According to DFT-PBEsol, neutral Hᵢ in SnZnFeO₄ (Imma, orthorhombic) (28 atoms per supercell, pure elements as reference) has an E_form of 0.66 eV.
According to DFT-PBEsol, InNb₃ (P4/mmm, tetragonal) has an average volume per atom of 18.3 A^3/atom. In the lab, InNb3 (Pm-3n) shows a volume of 18.64 Å³/atom (diffraction).
At the DFT (r2SCAN) level, a thin film exposing the (110) face of Al₄Mn (thickness ≈ 9 Å, indexed as {210} in the underlying cubic cell, Ga substituted for the outermost Al) (remark: doubtful) shows a vacuum work function of 4.53 eV.
At the vdW-DF-cx level, MgC₂ (P4₂/mnm, tetragonal) shows a theoretical max. energy gap near E_F of 2.549 eV and a theoretical energy gap between occupied and unoccupied states of 2.549 eV.